## NaBiTe2 (space group R-3m)
r2SCAN meta-GGA results
formation energy: -0.65 eV/atom

## MgSO4 (space group Cmcm)
HSE06 hybrid DFT results
formation energy: -2.01 eV/atom
experiment: formation enthalpy = -1284.9 kJ/mol, or -2.2195 eV/atom (298 K)

## Ba2P7Te (space group C2/m)
r2SCAN+rVV10 results
formation energy: -0.71 eV/atom

## alpha-NaBH4 (space group F-43m)
DFT (PBE) results
formation energy: -0.32 eV/atom
experiment: NaBH4 (Fm-3m): formation enthalpy = -189 kJ/mol, or -0.326 eV/atom (298.15 K, quoted from the HSC 5.1 thermochemical database)